Cd2HgS4Zn (P-42m) / revM11 / computed band gap 6.32 eV
Al2SeTe3Zn (P1) / HISS+SOC / computed band gap 2.57 eV
Al3GaN4 (R3m), at 8 GPa / HSE06 hybrid DFT / computed band gap 4.18 eV [experiment: Al0.75Ga0.25N (alloy, wurtzite, P63mc): band gap 5.25 eV (film, 300 K, deep-UV photoluminescence)]
AgNb8 (I4/mmm), -0.5% biaxial strain in the (001) plane / MVS / computed band gap 0.00 eV